Computed values

With r²SCAN+D3(BJ), we obtain for TaSeS in P3m1 (m/n superlattice, m = 3, n = 3) a cell volume per atom of 21.1 A^3/atom.
Calculations on HfTiGe₂O₈ in I4̄ (m/n superlattice, m = 1, n = 1) with CHGNet 0.3.0+D3(BJ) (machine-learned potential) yield a cell volume per atom of 10.0 A^3/atom.
When Si (Fd-3m) is measured, the volume is 20.02 Å³/atom (298 K, diffraction). With LDA, we obtain for ST12 Si a cell volume per atom of 17.7 A^3/atom.
Experimentally, Nb3Sb (Pm-3n) has a volume of 18.24 Å³/atom (diffraction). Calculations on niobium antimonide (Nb₃Sb) in Pm3̄n with PET-OMat-S (machine-learned potential) yield a cell volume per atom of 18.8 A^3/atom.
Experimentally, AgGaSe2 (I-42d) has a volume of 24.26 Å³/atom (diffraction). Calculations on silver gallium selenide (AgGaSe₂) in P4̄m2 with r²SCAN yield a cell volume per atom of 24.8 A^3/atom.
With GGA-PBEsol, we obtain for CaBrCl in Cmmm (m/n superlattice, m = 1, n = 1) a cell volume per atom of 30.2 A^3/atom.
Experiment gives MnCoSi (Pnma) a volume of 12.27 Å³/atom (diffraction). With LDA, we obtain for manganese cobalt silicide (MnCoSi) in P6₃/mmc a cell volume per atom of 10.5 A^3/atom.
With MACE-MPA-0 (machine-learned potential), we obtain for Lu₂NiIrAl₄ intermetallic in Amm2 (m/n superlattice, m = 1, n = 1) a cell volume per atom of 17.6 A^3/atom.
With EAM (force field), we obtain for Fe3Co3Ni2 in P2/m (1 + 1 superlattice) a cell volume per atom of 11.3 A^3/atom.
Calculations on gallium vanadium oxide (GaVO₄) in P2/c with PET-MAD-S 1.6 (machine-learned potential) yield a cell volume per atom of 9.6 A^3/atom.
Calculations on Cr₂Co₂AlGa intermetallic in Aem2 (m/n superlattice, m = 2, n = 2) with MACE-MPA-0 (machine-learned potential) yield a cell volume per atom of 11.8 A^3/atom.
Calculations on CaAsH in R3m with r²SCAN yield a cell volume per atom of 19.2 A^3/atom.